Simulation summary

Within PBE, ScBeC in P6_3/mmc is found to have a volume of 10.2 Å³ per atom.
Within r²SCAN+rVV10, β-TeI in C2/m is found to have a volume of 38.7 Å³ per atom. Experiment gives it a volume of 37.97 Å³/atom (diffraction).
HfNCl in R-3m was studied in r²SCAN+D4, where its volume equals 17.2 Å³ per atom.
BaIn2PoO6 in R3 was studied in HSE06, where its volume equals 14.8 Å³ per atom.
La2SiCl2 in C2/m was studied in r²SCAN+rVV10, where its volume equals 28.9 Å³ per atom.
CaRe2Si2 in I4/mmm was studied in PBEsol, where its volume equals 17.0 Å³ per atom.
Sr3RhSi in P4/nmm was studied in PBEsol, where its volume equals 34.4 Å³ per atom.
Rh2Se3 in Pbcn was studied in r2SCAN, where its volume equals 18.3 Å³ per atom.
Within r²SCAN+rVV10, MgBe3Ge2O8 in P3 is found to have a volume of 14.0 Å³ per atom.
Ge2P2Se6 in R-3 was studied in r²SCAN+rVV10, where its volume equals 25.0 Å³ per atom.
CaPO3F in C2/m was studied in r2SCAN, where its volume equals 12.9 Å³ per atom.
HfWN in P4/nmm was studied in r2SCAN, where its volume equals 13.2 Å³ per atom.